Calculated properties

Within vdW-DF-cx, LaTaN2Se in P4mm is found to have a volume of 18.6 Å³ per atom.
Within HSE06 hybrid DFT, Mg5Se4Te in R3m is found to have a volume of 27.7 Å³ per atom.
MgRh2In in Fm-3m was studied in HSE12, where its volume equals 15.4 Å³ per atom.
TaMo5 in P4/mmm was studied in MS-PBEl, where its volume equals 15.9 Å³ per atom.
Within r2SCAN meta-GGA, ScAsO3 in R3m is found to have a volume of 14.5 Å³ per atom.
Ag2Ga2STe3 in C2 was studied in HISS+SOC, where its volume equals 28.0 Å³ per atom.
LaPt5P in P4/mmm was studied in PET-OMat-S (machine-learned potential), where its volume equals 17.6 Å³ per atom.
palladium in Cmcm was studied in PET-MAD-S 1.6 (machine-learned potential), where its volume equals 14.9 Å³ per atom. As measured, Pd (Fm-3m) has a volume of 14.71 Å³/atom (diffraction).
Within PET-OMAD-S (machine-learned potential), Na2HgSiS4 in I-42m (-1.5% uniaxial strain along [110]) is found to have a volume of 23.9 Å³ per atom.
Ti3WAl2 in P-3m1 was studied in PET-MAD-S 1.6 (machine-learned potential), where its volume equals 15.9 Å³ per atom.
NiZn4Cu2 in I4/mmm was studied in r2SCAN meta-GGA, where its volume equals 13.4 Å³ per atom.
tantala in Pmmn was studied in PET-OMat-S (machine-learned potential), where its volume equals 14.1 Å³ per atom. Experimentally, Ta2O5 (Pmmm) has a volume of 12.73 Å³/atom (diffraction).
Within MACE-MPA-0 (machine-learned potential), MgW4AlC2 in P-6m2 is found to have a volume of 13.7 Å³ per atom.
Within DFT-LDA, RbTaOI4 in C2 (remark: doubtful) is found to have a volume of 30.8 Å³ per atom.
Within r2SCAN meta-GGA, Cs2K2OCl2 in I4/mmm is found to have a volume of 33.3 Å³ per atom.
hexagonal Fe3Sn was studied in HISS, where its volume equals 14.9 Å³ per atom. In experiments on Fe3Sn (P63/mmc), the volume is 13.98 Å³/atom (diffraction).
Pb2WO5 in C2/c was studied in DFT (PBEsol), where its volume equals 14.7 Å³ per atom.
HfCu4Zn in F-43m was studied in PET-OMat-S (machine-learned potential), where its volume equals 13.7 Å³ per atom.
Within HSE06 hybrid DFT, AlIn3P2AsSb in P1 (-1% [010] uniaxial strain) is found to have a volume of 26.9 Å³ per atom.
Within DFT (PBEsol), CrB-type YGe (biaxial ε∥ = +1.6%, (001) plane) is found to have a volume of 22.5 Å³ per atom.
Within r²SCAN+D3(BJ), Au2P2SeS3 in Cm is found to have a volume of 22.4 Å³ per atom.
Within MACE-MPA-0 (machine-learned potential), GaAlBAs3 in Imm2 is found to have a volume of 20.2 Å³ per atom.
LaTi2Pd2 in Fmmm was studied in mBEEF, where its volume equals 20.5 Å³ per atom.
CuAuSn in I4/mmm (+4.5% [110] uniaxial strain) was studied in AM05, where its volume equals 17.9 Å³ per atom.